{"compound": "MgPb2SSe2", "space_group": "No. 164", "method": "r²SCANh", "calculated band gap [eV]": 1.3}
{"compound": "Al4P3As", "space_group": "No. 115", "system": "biaxially strained by +1.5% in the (001) plane", "method": "HSE06@PBE", "calculated band gap [eV]": 2.1}
{"compound": "Co4GePt", "space_group": "P-6m2", "method": "PBE", "volume [Å³ per atom]": 12}
{"compound": "InAlPSb", "space_group": "No. 25", "system": "external pressure of 2 GPa", "method": "PBEsol", "volume [Å³ per atom]": 21}
{"compound": "A7 antimony", "method": "PBE+D3", "volume [Å³ per atom]": 31, "experiment": "volume = 30.21 Å³/atom (299 K, diffraction)"}
{"compound": "Pb2ZrTiO6", "space_group": "P4/mmm", "system": "at 4.5 GPa", "method": "LAK", "hole mass (harmonic mean over directions) [m_e]": 0.474}
{"compound": "Ba2ZrSnO6", "space_group": "No. 123", "system": "[001] axis strained uniaxially by +1.5%", "method": "PBEsol", "energy relative to the unstrained cell [meV/atom]": 2.424, "uniaxial stress, positive in tension [GPa]": 3.769}
{"compound": "MoTe2", "system": "sheet, +4.8% uniaxial strain along a shortest lattice vector, other dimensions held", "method": "Stillinger-Weber (force field)", "lowest optical phonon at the zone centre (negative if imaginary) [cm⁻¹]": 116.6}
{"compound": "TiSiTe", "system": "two-dimensional structure", "method": "PBEsol", "lowest optical phonon at the zone centre (negative if imaginary) [cm⁻¹]": 70.08}
{"compound": "IrCo2Ni", "space_group": "No. 123", "system": "external pressure of 12 GPa", "method": "WC", "density of states within about 0.2 eV of the Fermi level [states/eV per atom]": 1.509, "mean Fermi velocity [10⁵ m/s]": 2.652, "spin polarisation near the Fermi level [%]": -29.27, "largest spin moment on one atom [μB]": 1.380}
{"compound": "Cd3HgS4", "space_group": "No. 156", "system": "lattice parameters set to Cd3HgSe4 values", "method": "Stillinger-Weber (force field)", "lowest optical phonon at the zone centre (negative if imaginary) [cm⁻¹]": 49.41}
{"compound": "Pb6S5Se", "space_group": "C2/m", "system": "at 4 GPa", "method": "r2SCAN", "lattice constant a [Å]": 18.14, "lattice constant b [Å]": 4.164, "lattice constant c [Å]": 8.324, "density [g/cm³]": 8.044, "mean distance to the nearest neighbour [Å]": 2.920, "shortest distance from Pb to its first shell of neighbours [Å]": 2.902}